First-principles data

- BiKF4 in #123: r²SCAN, of the electrons alone, at long wavelengths birefringence 0.131, refractive index 1.622
- 2H-TaLiS2: r²SCAN, of the electrons alone, at long wavelengths birefringence 1.130
- Rb2CdSe2O6 in #166: HSE06, of the electrons alone, at long wavelengths birefringence 0.147, refractive index 1.697
- PdAsP in #9: r²SCAN, of the electrons alone, at long wavelengths birefringence 0.532, refractive index 4.453
- lead bromide iodide (PbIBr) in #62: r²SCAN, of the electrons alone, at long wavelengths birefringence 0.116, refractive index 2.602
- TlRhZrMg in #216: r²SCAN, of the electrons alone, at long wavelengths birefringence 0.000, refractive index 4.760
- CuNa2As in #63: r²SCAN, of the electrons alone, at long wavelengths birefringence 1.108, refractive index 3.073
- scandium oxychloride (ScOCl) in #59: r²SCAN, of the electrons alone, at long wavelengths birefringence 0.182, refractive index 1.862
- CdZnGeSe4 in I-4: r²SCAN, of the electrons alone, at long wavelengths birefringence 0.046, refractive index 2.663
- Pb2BiBrCl6 in Immm: r²SCAN, of the electrons alone birefringence 0.060, refractive index 2.368
- HfSiO4 in I41/amd: HSE06, of the electrons alone, at long wavelengths birefringence 0.056, refractive index 1.880
- 2H ε-gallium selenide: r²SCAN, of the electrons alone birefringence 0.332, refractive index 2.618; vs measured: size of the birefringence 0.34 (hexagonal, P-6m2, approximate), refractive index 2.506 (at 1000 nm, along c, Mueller-matrix imaging ellipsometry)
- zirconium trichloride (ZrCl3) in #12: r²SCAN, of the electrons alone birefringence 0.591, refractive index 2.067
- BiTlCs2Cl6 in #148: r²SCAN, of the electrons alone birefringence 0.039, refractive index 1.856
- KUO2(BO3) in P1: r²SCAN, of the electrons alone, at long wavelengths birefringence 0.297, refractive index 1.820
- TaHg2LiF8 in #2: HSE06, of the electrons alone, at long wavelengths birefringence 0.214, refractive index 1.510
- NaAlSe2 in I-42d: r²SCAN, of the electrons alone, at long wavelengths birefringence 0.009, refractive index 2.091
- potassium tetrabromopalladate(II) (K2PdBr4) in #123: r²SCAN, of the electrons alone birefringence 0.229, refractive index 1.752
- Bi2YO3Cl3 in #59: r²SCAN, of the electrons alone, at long wavelengths birefringence 0.209, refractive index 2.199
- HfClF3 in #63: r²SCAN, of the electrons alone, at long wavelengths birefringence 0.168, refractive index 1.627
- Sr2BN5 in #12: HSE06, of the electrons alone, at long wavelengths birefringence 0.382, refractive index 1.730
- AsSeI in #14: r²SCAN, of the electrons alone birefringence 0.908, refractive index 2.960
- CdCs6Te4 in #186: r²SCAN, of the electrons alone, at long wavelengths birefringence 0.020, refractive index 2.013
- K2TeI2Cl4 in #12: r²SCAN, of the electrons alone, at long wavelengths birefringence 0.311, refractive index 1.932